revPBE+D3 predicts that CaTa4O11 (P6322) has a heat of formation of -2.83 eV atom⁻¹.

revPBE+D3 gives rock-salt hafnium nitride a heat of formation of -1.79 eV atom⁻¹. Experiment gives HfN (Fm-3m) a formation enthalpy of -368.84 kJ/mol, or -1.9114 eV/atom (298 K).

HSE06+D3 gives CdO (Fm-3m) a heat of formation of -1.09 eV atom⁻¹. Experiment gives it a formation enthalpy of -61.7 kcal/mol (monteponite, 298 K).

PBE predicts that CsCdInTe$_3$ (C2/c, no. 15) has a heat of formation of -0.66 eV atom⁻¹.

B3LYP gives C15 CePt$_2$ a heat of formation of -1.27 eV atom⁻¹.

PBE gives Mg$_{10}$Si$_3$O$_{14}$(OH)$_4$ (Pnn2, no. 34) a heat of formation of -2.46 eV atom⁻¹. Experiment gives Mg10Si3O14(OH)4 (superhydrous B, Pnnm) a formation enthalpy of -9328 kJ/mol (298 K, drop-solution calorimetry).

HSEsol gives NbCo3 (P63mc) a heat of formation of 0.01 eV atom⁻¹. As measured, NbCo3 (phase not stated) has a formation enthalpy of -14.1 kcal/mol (298 K).

r2SCAN+D3 predicts that orthorhombic LaScO3 (Pnma) has a heat of formation of -3.88 eV atom⁻¹.

revPBE+D3 predicts that YAuGe (P6$_3$mc, no. 186) has a heat of formation of -0.89 eV atom⁻¹.

BLYP predicts that YAg (Pm$\bar{3}$m, no. 221) has a heat of formation of -0.42 eV atom⁻¹. When it is measured, the formation enthalpy is -53.6 kJ/mol.

r2SCAN0 gives AlB2-type hafnium diboride a heat of formation of -1.12 eV atom⁻¹. In the lab, it shows a formation enthalpy of -80 kcal/mol (298 K).

r2SCAN0 gives CeCoIn5 (P4/mmm) a heat of formation of -0.41 eV atom⁻¹.